Computed values

| compound | space group | case | functional | remark | result | experiment |
|---|---|---|---|---|---|---|
| NaZn₄As₃ | R-3m | uniaxial [11-20] strain of +1.6% | r2SCAN meta-GGA | - | computed bandgap energy 0.24 eV | - |
| tetragonal SnTiO₃ | P4mm | - | DFT (PBEsol) | - | hole effective mass (harmonic mean over directions) 0.459 m_0; Voigt–Reuss–Hill shear modulus 38.39 GPa; E_VRH 98.72 GPa; stiffness matrix element C11 198.7 GPa; stiffness matrix element C12 89.75 GPa | - |
| Sn2TiTe2Se4 | C2/m | -3% biaxial strain in the (001) plane | SG4 | - | density of states within about 0.2 eV of the Fermi energy 0.566 states/eV per atom | - |
| Li₁₂As₂BiP | Imm2 | - | HSE06 hybrid DFT | - | computed bandgap energy 0.86 eV | - |
| C12H10P2Te2 | P1 | at 6 GPa | rVV10 | - | longest Te–neighbour distance in the first coordination sphere 2.134 angstrom; (V − V_0)/V_0 -20.72 % | - |
| Ti₂FePtCo₂Al₂ | P-4m2 | - | MS-B86bl | - | density of states within about 0.2 eV of the Fermi energy 0.346 states/eV per atom; spin polarisation near the Fermi level 99.84 %; largest local magnetic moment (spin contribution) 1.215 μ_B | - |
| HgCd3SeTe3 | Cm | - | HLE17 | - | computed smallest direct gap 0.746 eV | - |
| PdIn₂ | I4/mcm | - | MACE-MPA-0 (machine-learned potential) | - | atomic volume 21.1 Å³ per atom | - |
| K₂NaTa₃O₉ | P-3m1 | under biaxial strain of -1.6% in the (0001) plane | MVS | - | computed smallest direct gap 3.190 eV | - |
| TiRh6Ga | P4/mmm | - | r²SCAN-L | - | density of states within about 0.2 eV of the Fermi energy 0.819 states/eV per atom | - |
| LiZrNiIn | F-43m | - | PBEsol+DMFT | - | maximum long-time d-shell magnetic moment in the paramagnetic phase 0.037 μ_B; maximum equal-time d-shell moment 1.028 μ_B | - |
| Nb₂GaC MAX phase | P6₃/mmc | uniaxial [11-20] strain of +1.6% | MGGAC | - | density of states within about 0.2 eV of the Fermi energy 0.422 states/eV per atom | - |
| La2NiGa10 | I4/mmm | - | DFT (PBE) | - | largest local magnetic moment (spin contribution) 0.000 μ_B | - |
| MnFe₂CoNi₂ | Pmmm | - | r2SCAN meta-GGA | - | density of states within about 0.2 eV of the Fermi energy 0.672 states/eV per atom; spin polarisation near the Fermi level -62.31 %; largest local magnetic moment (spin contribution) 3.586 μ_B | - |
| CdZnTe2 | Fdd2 | - | TASK | - | computed bandgap energy 2.15 eV | - |
| AgGaSe2 | P42/m | - | HSE06 hybrid DFT | - | computed bandgap energy 3.46 eV | AgGaSe2 (I-42d): band gap = 1.8 eV (powder, optical band gap) |
| Sc₄AsSe₃ | I4/mmm | - | r2SCAN meta-GGA | - | atomic volume 20.4 Å³ per atom | - |
| WOS | P4/nmm | - | DFT (PBEsol) | - | calculated density 9.243 g/cm^3; average nearest-neighbour interatomic distance 2.243 angstrom; length of lattice vector a 3.187 angstrom; cell parameter along the c axis 8.202 angstrom; average distance from the W site to its 4 nearest neighbors 2.083 angstrom | - |
| GaAlO₃ | R3m | - | DFT (PBEsol) | without LO-TO splitting | ω_max(Γ) 769 cm^-1 | - |
| KYCoCl₆ | P312 | - | DFT-LDA | - | net magnetization 0.33 μB/atom | - |
| Co₄Ru₅ | I4/mmm | uniaxial [110] strain of -1% | PET-MAD-S 1.6 (machine-learned potential) | - | energy relative to the unstrained structure 1.129 meV atom⁻¹; uniaxial normal stress (compression negative) -2.962 GPa | - |
| La₄Ti₃O₁₂ | R-3 | (11-20)-plane biaxial strain: -3%, cell clamped out of plane | r2SCAN meta-GGA | - | average electron effective mass 1.31 m_0 | - |
| Ir₅Ni | P4/mmm | keeping the Ir₅Pt lattice | r²SCAN+rVV10 | - | computed bandgap energy 0.00 eV | - |
| TlSbF6 | R-3 | - | HSE06 hybrid DFT | doubtful: two programs disagree under PBEsol | VRH Poisson's ratio 0.275 | - |
| Zr2Mo2CN3 | Imm2 | -0.5% uniaxial strain along [010] | DFT (PBEsol) | - | density of states within about 0.2 eV of the Fermi energy 0.438 states/eV per atom; energy relative to the unstrained structure 0.544 meV atom⁻¹; uniaxial normal stress (compression negative) -2.941 GPa | - |
| KAg₂PCl₆ | R3 | under biaxial strain of +3% in the (0001) plane | WC | doubtful | hole effective mass (harmonic mean over directions) 2.076 m_0 | - |
| Sr₃Ga₂As₄ | C2/c | - | HSE06 hybrid DFT | - | computed bandgap energy 1.36 eV | - |
| CaAg₂Ge₂ | I4/mmm | - | DFT-LDA | - | computed bandgap energy 0.00 eV | - |
| C2H2N2S | Pnma | - | r²SCAN+D3(BJ) | - | longest H–neighbour distance in the first coordination sphere 1.020 angstrom | - |
| Pb₂AlNbO₆ | Fm-3m | uniaxial [110] strain of +1.2% | HSE06 hybrid DFT | - | computed smallest direct gap 3.629 eV; hole effective mass (harmonic mean over directions) 0.415 m_0; energy relative to the unstrained structure 1.277 meV atom⁻¹; uniaxial normal stress (compression negative) 3.062 GPa | - |
| PbZrS₃ | Pm-3m | - | AFQMC | - | bulk modulus 86 GPa | - |
| 3R-MoSe₂ | R3m | +2% strain along [0001], no Poisson relaxation | HLE17 | - | hole effective mass (harmonic mean over directions) 1.206 m_0 | MoSe2 (phase not stated): hole mass = 0.75 m_e (monolayer, spin-resolved, heavier of two spin-split valence bands) |